First-principles data

rVV10 run on HgCr2S4 [Fd-3m] (remark: without LO-TO splitting) finished: highest-frequency Γ mode without LO–TO splitting = 366 cm⁻¹
revPBE run on rock-salt lead sulfide finished: longitudinal wave velocity v_l = 3.49 km s⁻¹, transverse elastic wave velocity = 2.01 km s⁻¹, Debye temp. = 215 K [lab value: longitudinal speed of sound 3460 m/s, or 3.46 km/s (NaCl type), transverse speed of sound 2.049 km/s (295 K, Voigt-Reuss-Hill average of measured elastic constants), Debye temperature 227 K (cubic, single crystal)]
HSE06, corrected for spin-orbit coupling run on half-Heusler CoZrSb [F-43m] finished: calculated electronic band gap = 1.58 eV
BLYP run on η′-Sn5Cu6 finished: a-axis lattice constant = 11.413 Å, unit-cell parameter b = 7.582 Å, c-axis lattice parameter = 10.250 Å, beta = 98.55 degrees [lab value: a = 11.022, b = 7.282, c = 9.827 Å (on the paper's own axes)]
DFT-HSE06 run on Heusler Ru2TiSn [Fm-3m] finished: mean atomic volume = 15.1 Å3/atom
CAM-B3LYP run on CuAlTe2 [I-42d], on the r2SCAN+rVV10 structure finished: calculated electronic band gap = 4.79 eV [lab value: band gap 2.06 eV (approximate)]
r2SCANh run on Mn2ZnAs2 [P-3m1] finished: calculated electronic band gap = 1.21 eV
rVV10 run on C15 Cr2Nb [Fd-3m] finished: net spin moment = 0.00 μB per atom
B3LYP run on olivine magnesium orthosilicate, on the r2SCAN structure finished: calculated electronic band gap = 7.13 eV [lab value: band gap 8.4 eV (forsterite, single crystal)]
DD-RSH-CAM with spin-orbit coupling run on CsSbS2 [P21/c], on the r2SCAN+rVV10 structure finished: calculated smallest direct gap = 3.37 eV
PBE+D3 run on calcium ferrite-type strontium indate finished: mean atomic volume = 13.5 Å3/atom [lab value: volume 13.10 Å³/atom (diffraction)]
AM05 run on KSb5S8 [Pc] finished: mean atomic volume = 26.2 Å3/atom